When trigonal Hf4TiNbN6 (P3m1) is calculated with LAK, the calculated band gap is 0.0 eV.

When orthorhombic SnO (Cmce) (pressurized to 6 GPa) is calculated with HSE06+D3, the volume is 15 Å³ per atom. As measured, SnO (P4/nmm) at ambient pressure has a volume of 17.46 Å³/atom (diffraction).

When cubic FeIr3 (Pm-3m) is calculated with BEEF-vdW, the density of states within about 0.4 eV of the Fermi level is 1.116 states/eV per atom and the largest spin moment on one atom is 2.706 μB.

We ran LDA+SOC on trigonal HfZrSe2Te2 (P-3m1) and found that its density of states within about 0.4 eV of the Fermi level is 0.298 states/eV per atom.

We ran PET-MAD-S 1.6 (machine-learned potential) on half-Heusler YNiSb (-0.8% biaxial strain parallel to (001)) and found that its energy relative to the unstrained cell is 1.769 meV/atom and its mean in-plane stress, positive in tension is -1.738 GPa.

We ran PET-OMat-S (machine-learned potential) on monoclinic MgGeP2 (Cm) and found that its volume is 23 Å³ per atom.

When hexagonal HfS (P6_3/mmc) is calculated with MS-PBEl, the density of states within about 0.2 eV of the Fermi level is 0.279 states/eV per atom and the mean Fermi velocity is 5.302 10⁵ m/s.

When hexagonal YNbN2 (P-6m2) is calculated with MACE-MPA-0 (machine-learned potential), the volume is 12 Å³ per atom.

When orthorhombic Hf2TiNi4Ge4 (Immm) (+1.6% strain along the [010] axis, no transverse cell relaxation) is calculated with MACE-MPA-0 (machine-learned potential), the energy relative to the unstrained cell is 2.598 meV/atom and the uniaxial stress, positive in tension is 3.481 GPa.

When tetragonal MgSnSe2 (P4/nmm) is calculated with PBEsol, the volume is 24 Å³ per atom.

When tetragonal CePtSi (I4_1md) is calculated with r2SCAN, the lattice constant a is 4.119 Å, the lattice constant c is 14.66 Å, the density is 9.705 g/cm³, the mean distance to the nearest neighbour is 2.650 Å, the shortest distance from Ce to its first shell of neighbours is 3.147 Å and the longest distance from Ce to its first shell of neighbours is 3.218 Å. Experimentally, CePtSi (I41md) has a = 4.202, c = 14.484 Å (LaPtSi type).

When monoclinic HfSn2Te6 (C2/m) (-0.5% uniaxial strain parallel to [001]) is calculated with r2SCAN+D3(BJ) (remark: doubtful), the density of states within about 0.2 eV of the Fermi level is 0.421 states/eV per atom.

When Cu4Co3IrTe8 (R-3m) is calculated with SevenNet-l3i5 (machine-learned potential), the elastic constant C44 is 12.74 GPa and the Poisson's ratio (Hill average) is 0.374.

When tetragonal Zr4NiIn (P4/mcc) (pressurized to 6 GPa) is calculated with r2SCAN, the density of states within about 0.4 eV of the Fermi level is 1.214 states/eV per atom.

When orthorhombic Mn6B2Si (Immm) (-1.6% biaxial strain parallel to (100)) is calculated with PBEsol, the volume is 9 Å³ per atom.

When trigonal ScGaAl2O6 (P-3m1) is calculated with MACE-MPA-0 (machine-learned potential), the bulk modulus is 193 GPa.